Compound  Symmetry  Case  Theory  Result  experimental value
Hf₄N₃Se₂  R3̄m  -  r²SCAN  bulk modulus B0 163 GPa  -
Li₂CaMgP₂ (lithium calcium magnesium phosphide)  P3m1  -  SCAN  net magnetization 0.00 μ_B/atom  -
AgAuGaAlTe4  I-4  temperature: 600, bands: hse06, carriers: holes, doping: 19  derived from AMSET without the carriers' screening of phonons (r²SCAN's bands fitted to HSE06's, with spin-orbit coupling), and from the phonons' Boltzmann equation (r²SCAN)  p-type zT_max at 600 K with κ_lat extrapolated from 300 K 1.46  -
m-GaTe  -  -  strained cells' levels (r²SCAN, without spin-orbit coupling)  DP constant for holes 2.1 eV  -
V₇Fe₉Sb₈ (vanadium iron antimonide)  F4̄3m  -  r²SCAN  cell volume per atom 17.1 Å^3/atom  -
CaBeF₄ (calcium beryllium fluoride)  I4₁/a  -  r²SCAN  density 3.20 g/cm³; energy relative to competing phases 12 meV atom⁻¹; cohesive energy 5.46 eV per atom  -
Au3Sn2Si3P6  I-43m  -  r²SCAN+rVV10  bulk modulus B0 97 GPa  -
intermetallic ScNi  Pm3̄m  -  r²SCAN  ΔHf -0.47 eV per atom  formation enthalpy = -89.3 kJ/mol, or -0.463 eV per atom (give or take 0.024, by direct synthesis calorimetry)